First-principles data

crystal & space group & system & theory & remark & result & experimental value \\
\hline
Ta2WCB2 & Amm2 & - & LDA & doubtful: it includes the strain energy of another functional's geometry & ΔH_f 0.06 eV per atom & - \\
NaIrS₂ & P3̄m1, no. 164 & - & GGA-PBEsol & - & elastic Debye temperature θ_D 315.8 K & - \\
CsVTe₃ & C222₁, no. 20 & - & vdW-DF-cx & doubtful: it includes the strain energy of another functional's geometry & ΔH_f -0.58 eV per atom & - \\
NiAs-type scandium monotelluride & P6₃/mmc, no. 194 & -2% uniaxial strain along [1-100] & PET-MAD-S 1.6 (machine-learned potential) & - & average volume per atom 25.5 A^3/atom & - \\
Li₂PdO₂ & Immm, no. 71 & - & r²SCAN & without LO-TO splitting & top zone-centre optical mode 623 1/cm & - \\
B12SiC & R3m & - & RPA@r²SCAN & - & ΔH_f 0.01 eV per atom & - \\
tetradymite-type Bi₂Te₂Se & - & - & HSE06+D3(BJ) & - & calculated energy gap 0.38 eV & band gap 0.3 eV (kawazulite, rhombohedral tetradymite-type, single crystal, 295 K, infrared reflectance with Kramers-Kronig analysis) \\
Cd₄SSe₂Te & Cm, no. 8 & - & GGA-PBEsol & - & average volume per atom 28.6 A^3/atom & - \\
MoAl₅ & P6₃22, no. 182 & - & SCAN+rVV10 & - & average volume per atom 15.1 A^3/atom & volume 15.43 Å³/atom (diffraction) \\
HgZn3OTe3 & R3m & - & r²SCAN & - & average volume per atom 25.7 A^3/atom & - \\
LuAuGe & P6₃mc, no. 186 & -1% uniaxial strain along [1-100] & N12 & - & electronic density of states near the Fermi level (within about 0.2 eV) 0.187 states/eV per atom & - \\
CaMoB4 & P6/mmm & - & GGA-PBEsol & doubtful: two programs disagree under PBEsol & electron-phonon resistivity at 300 K 13.9 uOhm cm & - \\